First-principles data

ordered Hg₀.₅Zn₀.₅Se (P3m1, No. 156) was studied in Stillinger-Weber (force field), where its Voigt–Reuss–Hill shear modulus equals 23.02 GPa, its aggregate Young's modulus Y (VRH) equals 61.15 GPa, its elastic stiffness coefficient c11 equals 99.98 GPa, its elastic stiffness coefficient c12 equals 47.06 GPa, its elastic stiffness coefficient c13 equals 38.73 GPa and its elastic stiffness coefficient c33 equals 87.14 GPa.

K2Zn6O7 (P42/mnm) (-1.5% biaxial strain in the (100) plane) was studied in SevenNet-l3i5 (machine-learned potential), where its total energy per atom referenced to zero strain equals 0.989 meV atom⁻¹ and its average in-plane stress (tensile positive) equals -2.057 GPa.

Within PBE, BaZrCo₂Zn₈ (P6̄m2, No. 187) (ferromagnetic configuration) is found to have a cell volume per atom of 17 Å^3/atom.

Within MACE-MPA-0 (machine-learned potential), ordered LuAl₀.₅Ga₀.₅O₃ (Cm, No. 8) is found to have a cell volume per atom of 12 Å^3/atom.

GeSi2N4 (Pm) was studied in PBEsol, where its reciprocal of the direction-averaged inverse hole effective mass equals 1.159 m_0.

ordered Sr₀.₅Ca₀.₅HfO₃ (P4/mmm, No. 123) was studied in PBEsol (remark: doubtful), where its reciprocal of the direction-averaged inverse hole effective mass equals 1.253 m_0.

A two-dimensional crystal of VSnSe₄ was studied in PBEsol, where its E_vac − EF equals 5.4 eV.

Within Stillinger-Weber (force field), ordered HgS₀.₂₅Te₀.₇₅ (P4̄m2, No. 115) is found to have a min. optical phonon freq. at Γ (imag. as negative) of 37.30 cm-1.

hexagonal-diamond germanium (P6₃/mmc, No. 194) (under biaxial strain of -2.4% in the (0001) plane) was studied in GFN1-xTB (tight binding), where its min. optical phonon freq. at Γ (imag. as negative) equals 46.02 cm-1.

Within GW (G0W0@PBEsol), ordered Sc₀.₅Al₀.₅N (P3m1, No. 156) (20 GPa) is found to have a theoretical electronic band gap of 3.1 eV.

Within PBEsol, ordered Ge₀.₂₅Si₀.₇₅C (P3m1, No. 156) (+0.75% [0001] uniaxial strain) is found to have a mean ε_trans of -0.073 %.

Within rev-vdW-DF2, Sb₂STe₂ (Cm, No. 8) (6 GPa) is found to have a cell volume per atom of 26 Å^3/atom.

Within PBEsol, ordered Zr₁.₅Ti₁.₅CN₂ (Cm, No. 8) (+1% [010] uniaxial strain) is found to have a DOS near EF (about ±0.4 eV) of 0.335 states/eV per atom, a total energy per atom referenced to zero strain of 1.369 meV atom⁻¹ and a σ_uniaxial (tensile > 0) of 4.125 GPa.

AlGa3O6 (Cm) was studied in PBEsol, where its shortest O–neighbor distance in the first coordination shell equals 1.834 Å and its largest O–ligand distance in the first coordination shell equals 2.068 Å.

B4Al4N5P3 (Pm) was studied in PET-OMat-S (machine-learned potential), where its Voigt–Reuss–Hill shear modulus equals 98.04 GPa and its aggregate Young's modulus Y (VRH) equals 244.3 GPa.

BC₂N (Pmm2, No. 25) (+4.5% [010] uniaxial strain) was studied in LDA, where its cell volume per atom equals 6 Å^3/atom.

ZrSn₃Se₈ (P3̄m1, No. 164) (under biaxial strain of +0.75% in the (0001) plane) was studied in rVV10 (remark: doubtful: the gap is so narrow that the bands may be inverted), where its reciprocal of the direction-averaged inverse hole effective mass equals 0.436 m_0.

Within PBE, ordered Ga₀.₅Al₀.₅As₀.₂₅P₀.₇₅ (Fmm2, No. 42) (-1% [010] uniaxial strain) (remark: doubtful) is found to have an average electron effective mass of 0.36 m_0.

ordered Si₀.₅Sn₀.₅ (P6₃mc, No. 186) was studied in PET-OMat-S (machine-learned potential), where its min. optical phonon freq. at Γ (imag. as negative) equals 45.38 cm-1.

Within PBE, BaPbSn2O6 (P4/mmm) (remark: doubtful) is found to have a reciprocal of the direction-averaged inverse hole effective mass of 1.528 m_0.

Within GW (G0W0@PBE), K₂As₂SnS₆ (P3̄, No. 147) is found to have a theoretical direct gap Eg,dir of 2.633 eV.

Within MACE-MPA-0 (machine-learned potential), Fe₄CoPtNi₄ (Pm, No. 6) is found to have a cell volume per atom of 12 Å^3/atom.

CSi2 (P-3m1) (+0.75% uniaxial strain along [11-20]) was studied in GFN1-xTB (tight binding) (remark: doubtful: it relaxed to a cell whose proportions differ from the given one's by over 8%), where its DOS near EF (about ±0.2 eV) equals 0.154 states/eV per atom, its total energy per atom referenced to zero strain equals 0.364 meV atom⁻¹ and its σ_uniaxial (tensile > 0) equals 1.302 GPa.

Within PET-MAD-S 1.6 (machine-learned potential), CaMgS₂ (P4/mmm, No. 123) is found to have a cell volume per atom of 21 Å^3/atom.

B₃N₂P (Cm, No. 8) was studied in GFN1-xTB (tight binding), where its polycrystalline transverse sound velocity equals 8.259 km s⁻¹ and its Debye temperature derived from elastic moduli equals 1365 K.

Within PBE, Cd₃Zn₃S₄Se₂ (P3m1, No. 156) is found to have a unit-cell parameter a of 4.074 Å, a lattice constant c of 20.21 Å, a mass per unit volume of 4.685 g cm⁻³, a mean nearest-neighbor separation of 2.454 Å, a shortest Zn–neighbor distance in the first coordination shell of 2.348 Å and a largest Zn–ligand distance in the first coordination shell of 2.496 Å.

Within PET-OMat-S (machine-learned potential), TiSi₃O₈ (R3m, No. 160) (-4.5% [11̄00] uniaxial strain, lateral dimensions fixed) is found to have a total energy per atom referenced to zero strain of -0.217 meV atom⁻¹ and a σ_uniaxial (tensile > 0) of -2.286 GPa.

Within PBE, VMoSe₅ (I4mm, No. 107) is found to have a DOS near EF (about ±0.2 eV) of 0.709 states/eV per atom.

Within r2SCAN, FeSO₃F (P2₁/c, No. 14) is found to have a theoretical gap between occupied and unoccupied bands at the sampled k-points (may overestimate the band gap, reported as 0 below 0.1 eV) of 1.63 eV.

NbRe (Cmmm, No. 65) was studied in r2SCAN (remark: without LO-TO splitting), where its highest phonon wavenumber at q = 0 (without LO–TO splitting) equals 241 cm-1.

Within PBE, cubic magnesium stannide is found to have a cell volume per atom of 27 Å^3/atom. As measured, Mg2Sn (Fm-3m) has a volume of 25.73 Å³/atom (diffraction).

Mg3Pd3As4 (P-43m) (+0.8% uniaxial strain along [111]) was studied in PBEsol, where its cell volume per atom equals 21 Å^3/atom.